Calculations on lanthanum hafnate (La2Hf2O7) in C2/m with DD-r2SCANH yield a calculated band-gap energy of 6.74 eV. Experimentally, La2Hf2O7 (Fd-3m) has a band gap of 5.6 eV (film, photoconductivity).

Calculations on Na2ZnSnSe4 in I-42m (pressurized to 1 GPa) with evGW0@r2SCAN yield a calculated band-gap energy of 3.00 eV.

Calculations on Fe4Ni8In3Ga in Pm-3m with r2SCAN yield a formation energy from the elements of -0.09 eV atom⁻¹.

Calculations on TiNb3Ga4 in Pmm2 (biaxially strained by +1% in the (001) plane) with r2SCAN yield a N(E) within ~0.2 eV of E_F of 0.401 states/eV per atom, a total energy per atom referenced to zero strain of 3.073 meV per atom and an average in-plane stress (tensile positive) of 2.925 GPa.

Calculations on NaZnCoH6 in P312 with PBEsol yield an arithmetic mean of the Voigt and Reuss shear moduli of 18.96 GPa, an aggregate Young's modulus Y (VRH) of 49.54 GPa, a C11 of 119.4 GPa, a C12 of 49.99 GPa and a C13 of 17.96 GPa.

With N12, we obtain for SrLaZn2Si2 in C2/c a N(E) within ~0.4 eV of E_F of 0.525 states/eV per atom.

With BEEF-vdW, we obtain for Yb3InC in Pm-3m a formation energy from the elements of -0.04 eV atom⁻¹.

Calculations on silver chromium thiophosphate (AgCrP2S6) in P2/c with r2SCAN+rVV10 (remark: not the ground state) yield a total magnetic moment per atom of 0.30 Bohr magnetons per atom.

Calculations on Cs3SF in Pm-3m with DSH (remark: doubtful: the result may have an error that comes from the set-up or the analysis) yield an optical absorption threshold at 10 per micron of 4.417 eV, a 589 nm reflectivity of 8.695 %, a refractive index at 589 nm of 1.836, a refractive index at 193 nm of 1.046 and a 193 nm extinction coefficient of 0.795.

Calculations on antifluorite magnesium germanide in Fm-3m (+2% uniaxial deformation along [001], cell otherwise fixed) with r2SCAN yield a median optical transition energy of 3.176 eV, a total energy per atom referenced to zero strain of 3.115 meV per atom and a stress along the uniaxial loading direction (positive for tension) of 2.403 GPa.

With r2SCAN+rVV10, we obtain for LaCr2AlO6 in R3 (remark: not the ground state; doubtful) an orientationally averaged effective hole mass (harmonic average) of 3.671 m0.

With SOGGA11, we obtain for MnZnF4 in C2/c (remark: doubtful: it includes the strain energy of another functional's geometry) a ΔE (vs. P-1 phase) of 73.09 meV per atom.

Calculations on C40H24S2 in P-1 (pressurized to 2 GPa) with rVV10 yield an effective mass of electrons of 0.57 m0.

Calculations on CuAlF6 in P3 with PBEsol (remark: doubtful) yield an atomic volume of 11.0 Å³ per atom.

With sX-LDA, we obtain for AuGaSe2 in Ibam (remark: doubtful) an orientationally averaged effective hole mass (harmonic average) of 0.289 m0.

Calculations on L21 TiCu2Al with BEEF-vdW yield a N(E) within ~0.4 eV of E_F of 0.489 states/eV per atom.

Calculations on barium chromate(V) (Ba3Cr2O8) in R-3m (biaxially strained by +2.25% in the (10-10) plane) with LDA yield an atomic volume of 15.1 Å³ per atom. Experimentally, unstrained Ba3Cr2O8 (R-3m) has a volume of 15.68 Å³/atom (296 K, diffraction).

With PET-OMat-S (machine-learned potential), we obtain for ZrPtSb in Pnma a lowest optical phonon frequency at Γ (imaginary shown as negative) of 46.79 1/cm.

Calculations on Fe5WSi4 in P4/mmm with PBEsol yield a K_0 of 275 GPa.

With HSE06, we obtain for Rb2NaMnH6 in P-3m1 a max. atomic spin moment m_s of 2.131 Bohr magnetons.

Calculations on CdZn3GeO6 in R3m with evGW0@r2SCAN yield a calculated band-gap energy of 1.30 eV.

Calculations on PdHgIn4 in R-3m with PET-MAD-S 1.6 (machine-learned potential) yield an atomic volume of 24.0 Å³ per atom.

With HISS, we obtain for NaCaTlGe in F-43m (remark: doubtful: the gap is so narrow that the bands may be crossed or inverted) a calculated band-gap energy of 0.10 eV.

With PET-MAD-S 1.6 (machine-learned potential), we obtain for Ag2SbGaTe4 in Aem2 a highest zone-center phonon frequency of the computed cell of 207.9 1/cm and a total-energy difference E − E(ordered Fmm2) of 40.34 meV per atom.